zinc tungsten oxide (#152)
functional: r2SCAN
formation energy from the elements: -2.06 eV per atom
observed: ZnWO4 (P2/c): formation enthalpy = -1235 kJ/mol (298 K)

Cu2ZnTcO6 (#1)
functional: r2SCAN
formation energy from the elements: -1.17 eV per atom

NbSiSb (P4/nmm)
functional: r2SCAN
B0: 142 GPa

Hg3Cl2 (#139)
functional: HSE06
theoretical direct band gap: 2.52 eV

Sr3Sc2O5I2 (#139)
functional: HSE06
theoretical VBM–CBM gap: 5.32 eV

LiCl·H2O (#63)
functional: r²SCAN+D3
formation energy from the elements: -1.51 eV per atom
observed: formation enthalpy = -712.5 kJ/mol for LiH2ClO (powder, 298.15 K, National Bureau of Standards evaluation of thermochemical measurements)

lanthanum tungsten nitride (#33)
functional: r2SCAN
cell volume per atom: 13.0 Å³ per atom

KScH2As2O8 (#15)
functional: r²SCAN+rVV10
formation energy from the elements: -1.94 eV per atom

Fe3Co4Ga (#229)
functional: r2SCAN
highest magnetic moment on any atom: 3.05 μB
magnetisation μ0M: 1.89 T
absolute spin polarisation at the Fermi level: 64 %
energy advantage of parallel spin alignment over the best alternative arrangement: 199 meV per magnetic atom

KLiZnTe2 (#119)
functional: r2SCAN
ρ: 4.24 g cm⁻³
energy relative to competing phases: -11 meV per atom
cohesive energy (E_coh): 2.70 eV per atom

TiFeCoGa (#216)
functional: r2SCAN
cell volume per atom: 11.9 Å³ per atom

LaMg2Ni9 (R-3m)
functional: r2SCAN
B0: 140 GPa

Tl2ThCl6 (#149)
functional: r²SCAN+rVV10
formation energy from the elements: -1.88 eV per atom

AcCl2F (#194)
functional: rev-vdW-DF2
ρ: 5.23 g cm⁻³
energy relative to competing phases: 37 meV per atom

CsLu3O5 (#47)
functional: r2SCAN
ρ: 8.11 g cm⁻³
energy relative to competing phases: 69 meV per atom
cohesive energy (E_coh): 6.45 eV per atom

Pt6TlGe (#121)
functional: r2SCAN
shear modulus: 28 GPa
elastic modulus (E): 82 GPa